DFT results

When Ag1 Al1 Te3 Zn1 in P1 is calculated with r²SCAN, the V/N is 30 Å³/atom.

We ran r²SCAN on Ir2 V1 Zn1 in P4/mmm and found that its V/N is 14 Å³/atom.

When Al2 Ba2 O9 Sn1 Sr1 in P-3m1 is calculated with MACE-MPA-0 (machine-learned potential), the V/N is 13 Å³/atom.

When C2 Si3 Ta2 Zr4 in C2 is calculated with r²SCAN, the V/N is 17 Å³/atom.

We ran PET-OMat-S (machine-learned potential) on Hf4Co2SnSb in P-1 and found that its V/N is 20 Å³/atom.

We ran MACE-MPA-0 (machine-learned potential) on Ag3 Pt1 Sr12 in R-3 and found that its V/N is 46 Å³/atom.

We ran r²SCAN on Tl2CdGeSe4 in I-42m and found that its V/N is 28 Å³/atom.

When In3 O6 Sc1 in R-3 is calculated with HSE, the V/N is 13 Å³/atom.

We ran HSE on Cu3 Ga1 Ta2 in P2/m and found that its V/N is 15 Å³/atom.

We ran r²SCAN on Ag1 Ca2 P2 Pd1 in Amm2 and found that its V/N is 20 Å³/atom.

When B4 Re1 U1 in Cmmm is calculated with GGA-PBEsol, the V/N is 10 Å³/atom.

When ordered Mg0.2Cd0.8S in I-4m2 is calculated with GGA-PBEsol, the V/N is 24 Å³/atom.

When Ge4P7N in R3 is calculated with r²SCAN, the V/N is 17 Å³/atom.

When ordered BiSeI0.75Cl0.25 in Pm is calculated with GGA-PBEsol, the V/N is 31 Å³/atom.

In the lab, CoSnF6 (R-3) shows a volume of 13.65 Å³/atom (diffraction). When CoSnF6 in R-3 is calculated with GGA-PBEsol, the V/N is 14 Å³/atom.

When Hf5 In4 Nb3 in Cm is calculated with HSE, the V/N is 21 Å³/atom.

When Cu2 F6 La1 in C2/m is calculated with GGA-PBEsol, the V/N is 15 Å³/atom.

We ran r²SCAN on Gd1 Mn2 Si2 in I4/mmm and found that its V/N is 16 Å³/atom.

We ran PET-OMAD-S (machine-learned potential) on Cu1 In1 Se4 Si1 in C2 and found that its V/N is 24 Å³/atom.

We ran SevenNet-l3i5+D3(BJ) (machine-learned potential) on fergusonite samarium niobate and found that its V/N is 13 Å³/atom.

When Fe4 Ga1 Hf5 in P4/mmm is calculated with PET-OMat-S (machine-learned potential), the V/N is 16 Å³/atom.

We ran r²SCAN on Mg1 Ni5 P2 in Immm and found that its V/N is 12 Å³/atom.

When La5 Pt2 in C2/c is calculated with GGA-PBEsol, the V/N is 30 Å³/atom.

When ordered WMo2Al0.5Ga0.5 in Pmmm is calculated with HSE, the V/N is 15 Å³/atom.